Simulation summary

| crystal | symmetry | case | experiment | method | remark | result |
|---|---|---|---|---|---|---|
| CSi₃ | P2₁/m | - | - | r2SCAN | - | average volume per atom 15.1 Å3/atom |
| Ir₂Pd | I4/mmm | +0.8% biaxial strain in the (001) plane | - | SCAN | - | average volume per atom 14.1 Å3/atom |
| Ta₂NbPS₁₀ | Pmm2 | - | - | PBE | doubtful: it includes the strain energy of another functional's geometry | enthalpy of formation -0.39 eV per atom |
| ordered Mg₀.₅Zn₀.₅O | Pmc2₁ | +3% uniaxial strain along [100], other dimensions held | - | rigid-ion Morse (force field) | - | energy relative to the unstrained structure 6.102 meV atom⁻¹; σ_uniaxial (tensile > 0) 5.393 GPa |
| Ti₃W₄ | Fmmm | - | - | PBE | - | density of states within about 0.2 eV of the Fermi energy 1.214 states/eV per atom |
| Ta2NbMoCo8 | P3m1 | -1.6% uniaxial strain along [0001] | - | PBEsol | - | density of states within about 0.4 eV of the Fermi energy 1.473 states/eV per atom; spin polarisation near the Fermi level -10.29 %; maximum site-projected spin moment 1.079 Bohr magnetons |
| γ-Si₃N₄ | Fd-3m | - | band gap = 4.85 eV (powder, soft X-ray emission and absorption) | mBJ | - | calculated direct band gap 4.727 eV |
| zincblende AlN | - | +2% biaxial strain in the (111) plane, other dimensions held | AlN (F-43m): highest zone-centre phonon = 646 cm⁻¹ (film, infrared spectroscopic ellipsometry) | PW91 | without LO-TO splitting | highest Γ-point phonon frequency 615 cm^-1 |
| CoNi2Al6 | P-3m1 | - | - | LDA | doubtful: it includes the strain energy of another functional's geometry | enthalpy of formation -0.39 eV per atom |
| Ag₉InSnSb | P4mm | +1.6% uniaxial strain along [110] | - | SevenNet-l3i5 (machine-learned potential) | - | average volume per atom 19.6 Å3/atom |
| PtPdZn₂ | Pmmm | +1% biaxial strain in the (001) plane | - | WC | - | average volume per atom 14.0 Å3/atom |
| AlI₃ | - | isolated sheet, +2% biaxial strain in its plane | - | r2SCAN | - | avg. NN distance r_NN 2.781 Å; out-of-plane distance between the outermost atoms 3.163 Å; minimum first-shell coordination distance d_min of I 2.781 Å; longest I–neighbour distance in the first coordination sphere 2.781 Å |